DFT-PBEsol predicts that Rb2CdZnAs2 (P-6m2) has an E_form of -0.37 eV atom⁻¹.
DFT-PBEsol predicts that Zn2MgGe3As6 (#5) has an electronic density of states near the Fermi level (within about 0.4 eV) of 0.130 states/eV per atom, a Hill shear modulus of 30.70 GPa, an aggregate Young's modulus Y (VRH) of 79.34 GPa, a Poisson's ratio (Voigt–Reuss–Hill average) of 0.292, a longitudinal sound velocity v_l (polycrystalline) of 4.605 km/s and a shear sound speed (polycrystalline) of 2.496 km/s.
PET-OMat-S (machine-learned potential) predicts that Bi2AsN (P4/mmm) (on the lattice of Y2AsN) (remark: without LO-TO splitting) has a highest Γ-point phonon frequency of 184 cm⁻¹.
PET-OMat-S (machine-learned potential) gives Cu4RuHf (#216) a longitudinal sound velocity v_l (polycrystalline) of 4.836 km/s, a shear sound speed (polycrystalline) of 2.418 km/s and a θ_D from the mean sound velocity of 340.0 K.
DFT (r2SCAN) gives Mo4NiNb3 (#123) an electronic density of states near the Fermi level (within about 0.2 eV) of 0.725 states/eV per atom.
PET-MAD-S 1.6 (machine-learned potential) predicts that ordered Rb0.5Li0.5Br (#129) has an E_form of -1.96 eV atom⁻¹.
HSEsol gives CdCaNaP (#216) a calculated energy band gap of 0.16 eV.
DFT (LDA) predicts that Mg3Ir2RhGa3 (P-62m) has an electronic density of states near the Fermi level (within about 0.2 eV) of 0.368 states/eV per atom.
MACE-MPA-0 (machine-learned potential) gives HfAg2Cs2Se3S (#1) a bulk modulus B_0 of 21 GPa.
r2SCAN-L predicts that Zn3LaAg2 (#191) has a volume of 19.5 A^3/atom.
SCAN predicts that AlPd2Y (#166) has a volume of 18.6 A^3/atom.
When NdOF (R-3m) is measured, the volume is 14.74 Å³/atom (diffraction). hybrid DFT (HSE06) gives NdOF (P4/nmm) a volume of 13.1 A^3/atom.